Computed values

Calculations on Y2ZrIr [Pnma, orthorhombic] with r²SCAN yield a formation energy per atom of -0.53 eV per atom.
Calculations on Li8Ag4BiSb3 [P-43m, cubic] with r²SCAN yield a formation energy per atom of -0.47 eV per atom.
With r²SCAN, we obtain for ordered ZnGa0.25Al1.75 [P3m1, trigonal] a formation energy per atom of 0.04 eV per atom.
Calculations on orthorhombic LaFeO3 [Pnma] with r²SCAN+U yield a formation energy per atom of -2.85 eV per atom. As measured, LaFeO3 (Pnma) has a formation enthalpy of -1351 kJ/mol (compiled experimental thermochemistry).
With r²SCAN, we obtain for CaCuZnAl3 [P-6m2] a formation energy per atom of -0.29 eV per atom.
Calculations on Al2MoO6 [P42/mnm, tetragonal] with r²SCAN yield a formation energy per atom of -2.71 eV per atom.
With r²SCAN+rVV10, we obtain for HfSn2SeS3 [Pnma, orthorhombic] a formation energy per atom of -1.01 eV per atom.
With r²SCAN+rVV10, we obtain for PbSb2 [P4/nmm, tetragonal] a formation energy per atom of 0.04 eV per atom.
Calculations on NdPaO4 [R-3m, rhombohedral] with r²SCANh yield a formation energy per atom of -4.01 eV per atom.
With r²SCAN, we obtain for ZnTiWO6 [P21, monoclinic] a formation energy per atom of -2.46 eV per atom.
With r²SCAN, we obtain for CsCl-type TiFe a formation energy per atom of -0.22 eV per atom. In the lab, TiFe (Pm-3m) shows a formation enthalpy of -45 kJ/mol, or -0.233 eV per atom (at 298 K, by solution calorimetry).
Calculations on HgGa4P4Se [R3m, rhombohedral] with r²SCAN yield a formation energy per atom of -0.44 eV per atom.